First-principles data

We ran DFT (r2SCAN) on rock-salt AgCl (space group Fm-3m) and found that its unit-cell edge length a is 5.545 Å, its volumetric mass density is 5.583 g/cc, its average nearest-neighbour interatomic distance is 2.773 Å, its minimum distance from Cl to its nearest neighbors is 2.773 Å and its distance from Cl to its farthest first-shell neighbor is 2.773 Å. As measured, AgCl (Fm-3m) has a = 5.55 Å and a density of 5.56 g/cm³ (cerargyrite, given as specific gravity).
We ran DFT (PBE) on RuNiCo2 (space group P4/mmm) (at 6 GPa) and found that its unit-cell edge length a is 2.948 Å, its c-axis length is 5.314 Å, its volumetric mass density is 9.983 g/cc, its average nearest-neighbour interatomic distance is 2.446 Å and its average nearest-neighbor distance at the 14-coordinate Co site is 2.635 Å.